DFT results

We ran DFT (PBEsol) on Al8Mn4Sc in I4/mmm and found that its E_f is -0.4 eV per atom.
We ran rigid-ion Morse (force field) on SnGeO4 in P21/c and found that its atomic volume is 11 Å³/atom.
When TiMg2GeO6 in R3 (under biaxial strain of +1.6% in the (0001) plane) is calculated with MACE-MPA-0 (machine-learned potential), the strain energy per atom is 6.405 meV atom⁻¹ and the half-trace of the in-plane stress tensor (compression negative) is 6.107 GPa.
When MnNi6O8 in R-3m is calculated with PW91, the total magnetic moment per atom is 0.2 μB per atom.
We ran DFT (PBE) on cubic ZrCaO3 (remark: without LO-TO splitting) and found that its top zone-centre optical mode is 578 cm⁻¹.
When GeCrO3 in P-1 is calculated with PBE+U, the max. atomic spin moment ms is 3.710 μB.
When InCuO2 in R3m is calculated with DFT (PBEsol), the density of electronic states g(E) within roughly 0.2 eV on either side of the Fermi level is 0.396 states/eV per atom and the average electron speed at the Fermi level is 1.854 10⁵ m/s.
When AlY3O6 in R3 is calculated with DFT (PBEsol), the E_f is -3.4 eV per atom.
We ran DFT (PBEsol) on YLaB6C6 in R3m (under biaxial strain of +1% in the (0001) plane) and found that its density of electronic states g(E) within roughly 0.4 eV on either side of the Fermi level is 0.200 states/eV per atom, its strain energy per atom is 0.689 meV atom⁻¹ and its half-trace of the in-plane stress tensor (compression negative) is 1.187 GPa.
We ran r2SCAN meta-GGA on BaN2 in C2/c and found that its a is 7.163 angstrom, its b lattice parameter is 4.407 angstrom, its c is 7.261 angstrom, its ρ is 4.955 g/cc, its average distance from each atom to its closest neighbor is 1.695 angstrom and its lattice angle β of the conventional cell is 104.8 deg. Experiment gives it a = 7.175, b = 4.396, c = 7.239 Å (powder neutron diffraction, on the paper's own axes).
We ran HSE06@PBE on AgCsO in I4/mmm (under 2 GPa) and found that its theoretical Eg^dir is 2.833 eV.
When ScBN2 in R-3m is calculated with SevenNet-0 (machine-learned potential) (remark: without LO-TO splitting), the top zone-centre optical mode is 845 cm⁻¹.